DFT results

compound & system & measured & method & computed band gap [eV] \\
\hline
CdI2-type TiTe2 & atomically thin sheet, 5-layer & bulk TiTe2 (P-3m1): band gap = 0 eV (metallic, no gap) & r²SCAN+D3(BJ) & 0.00 \\